Calculated properties

GaRhPt2 [I4/mmm], NSP calculation / r2SCAN meta-GGA / D_calc: 15.98 g cm⁻³ / atomisation energy per atom: 5.24 eV atom⁻¹ / electronic density of states at the Fermi level N(EF): 1.42 per eV per atom
ordered Sc0.5In0.5N [Pna21] / r2SCAN meta-GGA / volume: 14.9 Å3/atom
LiCrO4 [Cmcm] / HSE06 hybrid DFT / theoretical band-gap energy: 1.90 eV
Hg [I4/mcm] / r2SCAN meta-GGA / ΔEf: 0.01 eV atom⁻¹
lithium cobalt phosphate (LiCoPO4) [I-42d] / r2SCAN+U / theoretical band-gap energy: 2.93 eV; vs lab value: LiCoPO4 (Pnma): optical gap 4.6 eV (powder, main absorption edge in diffuse reflectance)
ThPb2O4 [I4/mmm] / r2SCAN+rVV10 / net spin moment: 0.00 μB/atom
CuP2O6 [C2/c] / r2SCAN meta-GGA / ΔEf: -1.96 eV atom⁻¹
MgLuRbSe3 [Cmcm] / r2SCAN+rVV10 / net spin moment: 0.00 μB/atom
LiGdGa [P-62m] / r2SCAN meta-GGA / shear modulus of elasticity: 18.9 GPa / modulus of elasticity: 50 GPa
Pb2CaTeO6 [C2/c] / DD-r2SCANH with spin-orbit coupling / theoretical band-gap energy: 4.53 eV
Fe4K3S8 [C2] / r2SCAN meta-GGA / maximum local moment m_max: 3.12 Bohr magnetons / magnetisation μ0M: 0.00 T / abs((N_↑ − N_↓)/(N_↑ + N_↓)) at EF: 0.0 % / magnetic energy difference ΔE = E_other − EFM (lowest-energy other order): -431 meV per magnetic atom
LuBO3 [Pnma] / DFT (PBE) / D_calc: 7.34 g cm⁻³ / energy relative to competing phases: 94 meV atom⁻¹ / atomisation energy per atom: 6.92 eV atom⁻¹; vs lab value: LuBO3 (phase not stated): density 6.9 g/cm³
cesium peroxide (CsO) [I4/mmm] / r2SCAN+U / D_calc: 4.35 g cm⁻³; vs lab value: CsO (Immm): density 4.74 g/cm³ (powder, X-ray density)
CrKF4 [Cmc21] / DFT (PBE) / ΔEf: -2.76 eV atom⁻¹
IrCr3O8 [Cmmm] / r2SCAN meta-GGA / maximum local moment m_max: 1.90 Bohr magnetons / magnetisation μ0M: 0.50 T / abs((N_↑ − N_↓)/(N_↑ + N_↓)) at EF: 94 % / magnetic energy difference ΔE = E_other − EFM (lowest-energy other order): 55 meV per magnetic atom
CoNiSe2 [P-4m2], double counting: fixed, kelvin: 600 / PBEsol+DMFT at 600 K with a fixed double counting / relative DMFT spectral weight of the magnetic ions at the poorer gap edge (taken as 0 for no gap or a gap set by a wide band): 0.0 %